DFT results

Crystal, Space group, System, Theory, Remark, Cell volume per atom [Å³/atom], expt.
Na2S2Sr, "P-3m1, trigonal", -, PET-MAD-S 1.6 (machine-learned potential), -, 24.5, -
CsAuClF2, C2/m, -, r²SCAN, -, 27.3, -
chalcopyrite CuGaS2, "I-42d, tetragonal", -, HSE, -, 19.0, volume = 18.72 Å³/atom (diffraction)
MoTiSiC3, P3m1, -, HSE, -, 11.9, -
CaLaAgS3, P21/m, -, r²SCAN, -, 23.5, -
Al3MgSr2, "Cm, monoclinic", -, MACE-MPA-0 (machine-learned potential), -, 26.6, "Al3MgSr2 (P63/mmc): volume = 29.69 Å³/atom (293 K, diffraction)"
AuC4Cs2N4Rb, "Cc, monoclinic", -, GGA-PBEsol, -, 23.9, -
Ca2NiO6Sb, "Fm-3m, cubic", -, HSE, -, 11.4, -
Cd4S2SeTe, "Amm2, orthorhombic", -, LDA, -, 26.6, -
bcc Ba, -, -, HSEsol, -, 62.8, "volume = 62.50 Å³/atom (5 K, diffraction)"
Bi5Ga3In2, "I-4m2, tetragonal", ε_biax = +2.4% in the (100) plane, LDA, -, 33.9, -
AuCl2Li, "I-42d, tetragonal", -, r2SCAN+D3(BJ), -, 22.4, -
As2O7Zn2, "C2/c, monoclinic", -, MACE-MPA-0 (machine-learned potential), -, 13.2, -
AlB2N3, P63mc, -1% biaxial strain in the (0001) plane, r²SCAN, -, 7.3, -
Be2CdS2Se, "Imm2, orthorhombic", uniaxial strain ∥ [100]: +0.8%, r²SCAN, -, 18.4, -
GePdTa, "P6_3mc, hexagonal", -, LDA, -, 15.3, -
Cl6Cs2Zr, "P-3m1, trigonal", uniaxial strain ∥ [1-100]: +0.5%, vdW-DF-cx, -, 30.1, unstrained Cl6Cs2Zr (Fm-3m): volume = 31.31 Å³/atom (diffraction)
Ba4N2ClI, R-3m, -, r²SCAN, -, 29.8, -
ecandrewsite (O3TiZn), -, uniaxial strain ∥ [0001]: +0.75%, LDA, -, 10.0, -
CaGa3Pd2, "P6/mmm, hexagonal", -, HSE, -, 17.9, -
Pb3Se3SnTe, "R3m, rhombohedral", -, mBEEF, -, 35.2, -
BrCl3Si, "Pmn2_1, orthorhombic", -, HSE06+D3(BJ), -, 29.7, -
L11 CuPt, "R-3m, rhombohedral", ε_biax = +1.5% in the (11-20) plane, PET-OMAD-S (machine-learned potential), -, 13.6, -
AlO4Ru, "P2_1/c, monoclinic", -, LDA, doubtful, 9.5, -